Calculated properties

orthorhombic molybdenum nickel boride MoNiB2 (Pnma, orthorhombic) by anisotropic Eliashberg theory in r2SCAN => superconducting temperature by anisotropic Eliashberg theory in r2SCAN, with any correction for spin-orbit coupling 0.0 K
cubic La-Ni-Zn compound La12Ni6Zn (211) surface (Im-3, cubic), non-spin-polarized by DFT-r2SCAN => work function 2.7 eV
monoclinic Li2In2GeS6 (111) surface (Cc, monoclinic) by r2SCAN+rVV10 => surface energy 0.5 J/m²
tetragonal cadmium scandium sulfide CdSc8S4 (I4/m, tetragonal) by anisotropic Eliashberg theory in PBEsol => superconducting temperature by anisotropic Eliashberg theory 0.4 K
monoclinic Fe-Co-Al compound FeCo4Al (C2/m, monoclinic) by DFT-r2SCAN => volume 11 Å³ per atom
ilmenite-type ZnSnO3 (R-3) by DD-r2SCANH with spin-orbit coupling => calculated band gap 4.4 eV; vs measured: band gap = 3.7 eV (powder, optical absorption)
Mg4Te3Se (P-4m2) by r2SCAN+rVV10 => calculated Kane energy of the transition across the least direct gap 3.88 eV
η-MgZn2 (P63/mmc) by DFT-r2SCAN => volume 16 Å³ per atom; vs measured: volume = 16.23 Å³/atom (diffraction)
rhombohedral InSbTe2 (R-3m, rhombohedral) by r2SCAN+rVV10 => bulk modulus 40 GPa
tetragonal iron silicide Fe3Si (I-42m, tetragonal) by DFT-r2SCAN => density 6.91 g/cm³, energy above competing phases 71 meV/atom, cohesive energy 4.81 eV/atom, states at Fermi level 0.57 per eV per atom; vs measured: Fe3Si (Fm-3m): density = 7.24 g/cm³ (X-ray)
SrGeO3 (P21/c) by DFT-r2SCAN => magnetic moment 0.0 μB per atom
tetragonal lanthanum nickel aluminum silicide La2Ni4AlSi3 (P-4m2, tetragonal) by r2SCAN, Reuss's bound at 300 K => Reuss bulk modulus at 300 K by r2SCAN 119.2 GPa
rhombohedral silver tin telluride Ag3SnTe3 (R-3, rhombohedral) by DFT-HSE06 => calculated least direct gap 1.22 eV, density 5.66 g/cm³, energy above competing phases 72 meV/atom
tetragonal gadolinium silver telluride GdAgTe2 (P-421m, tetragonal), temperature: 300 by Boltzmann equation in r2SCAN+rVV10 => mean width of the phonons, as a share of their frequency, at 300 K by the Boltzmann equation in r2SCAN 4.87 %, share of the lattice thermal conductivity that is tunnelling between modes at 300 K by the Boltzmann equation in r2SCAN 13.46 %
Ti2Si2O7 (C2/m) by r2SCAN+rVV10 => magnetic moment 0.0 μB per atom
Sc2WO6 (P42/mnm) by r2SCAN with the gap of HSE06, with independent particles => highest principal long-wave refractive index 2.25, energy of the single oscillator that stands for its dispersion 7.7 eV
Cu3VSe4 (P-43m), (100) surface by r2SCAN+rVV10 => surface energy 0.6 J/m²
tetragonal LaZnPO (P4/nmm, tetragonal), temperature: 300 by Boltzmann equation in PET-MAD, on a structure that the potential relaxed and DFT didn't => share of the lattice thermal conductivity that is tunnelling between modes at 300 K by the Boltzmann equation in a learned potential 1.27 %, share of the heat-carrying phonons' scattering that is by four-phonon collisions at 300 K by the Boltzmann equation in a learned potential 6.7 %, free path beyond which half of the heat is carried at 300 K by the Boltzmann equation in a learned potential 29.2 nm, lattice thermal conductivity along a at 300 K by the Boltzmann equation in a learned potential 10.52 W/(m K), lattice thermal conductivity along b at 300 K by the Boltzmann equation in a learned potential 10.52 W/(m K), lattice thermal conductivity along c at 300 K by the Boltzmann equation in a learned potential 3.96 W/(m K)
tetragonal In2GeS (I-42d, tetragonal) by r2SCAN+rVV10 => lattice thermal conductivity in its best direction at 300 K by the Boltzmann equation in r2SCAN 8.57 W/(m K)
tetragonal ordered In0.5Al0.5Te (110) surface (I4/mcm, tetragonal) by DFT-r2SCAN => ionization energy 4.6 eV
tetragonal La-Au-In compound LaAu3In4 (111) surface (P4/mmm, tetragonal) by r2SCAN+rVV10 => work function 4.1 eV
hexagonal Nd-Pt-In compound NdPtIn (P-62m, hexagonal) by DFT-r2SCAN => volume 23 Å³ per atom
hexagonal rubidium aluminum fluoride RbAlF4 (10-10) surface (P-62m, hexagonal) by r2SCAN+rVV10 => surface energy 0.5 J/m²
gamma-Sr2GeSe4 by ensemble Monte Carlo (on r2SCAN's valleys corrected by HSE06) => fall of the electrons' velocity between the field of its maximum and twice that field 26 %, maximum drift velocity of electrons 0.71 10⁷ cm/s, field at which electrons reach 90% of their maximum velocity 110 kV/cm, electron mobility along the field by Monte Carlo 72 cm²/(V s), field at the electrons' peak velocity 160 kV/cm, mean energy of electrons at 20 kV/cm 0.044 eV
hexagonal GaTe (P63/mmc, hexagonal) by Kwant, on bands from HSE06 with spin-orbit coupling (remark: for an indirect gap, without phonons) => peak forward tunnelling current -3.6 log₁₀ of A/cm², tunnelling resistance at zero bias 2.21 log₁₀ of Ω cm², tunnelling current at a reverse bias of 0.3 V -2.4 log₁₀ of A/cm²
cubic GaSb, start: HSE06 by G0W0@HSE06 with spin-orbit coupling => calculated band gap 0.7 eV; vs measured: band gap = 0.72 eV (zinc blende, 300 K, optical absorption)
orthorhombic zirconium tin telluride ZrSnTe4 (Cmc21, orthorhombic) by AMSET without the carriers' screening of phonons (r2SCAN's bands fitted to HSE06's, with spin-orbit coupling) => mobility of holes at 600 K by AMSET 66 cm²/(V s), peak power factor with holes at 600 K by AMSET 10.2 μW/(cm K²), Seebeck coefficient with 10¹⁹ holes per cm³ at 600 K by AMSET 266 μV/K, peak figure of merit with holes at 600 K for an assumed lattice 0.44, mobility of holes at 600 K by AMSET along the second-best axis 68 cm²/(V s), rate at which polar phonons scatter holes in the pure crystal at 600 K 61.7 per ps
orthorhombic Mg2GaAsN4 (Pmn21, orthorhombic) by r2SCAN, from the elastic constants => longitudinal sound speed of a polycrystal 7.79 km/s, shear sound speed of a polycrystal 4.35 km/s, Debye temperature from the elastic constants 631 K
AcOF (F-43m), (110) surface by DFT-r2SCAN => ionization energy 4.3 eV
tetragonal CuIn3Sb2Te2 (P-4m2, tetragonal) by DFT-HSE06 => calculated least direct gap 0.56 eV
Zr3InC (Pm-3m) by DFT-r2SCAN => magnetic moment 0.0 μB per atom
orthorhombic yttrium nickel germanide Y4Ni3Ge (Pmm2, orthorhombic) by DFT-r2SCAN => spin polarisation of the current, negative for the minority spin 0.00 %, lowest plasma frequency of any direction 1.70 eV, highest plasma frequency of any direction 3.45 eV, resistivity times mean free path 20.4 10⁻¹⁶ Ω m², resistivity times mean free path, along the best axis 15.5 10⁻¹⁶ Ω m², resistivity times mean free path, along the worst axis 51.2 10⁻¹⁶ Ω m²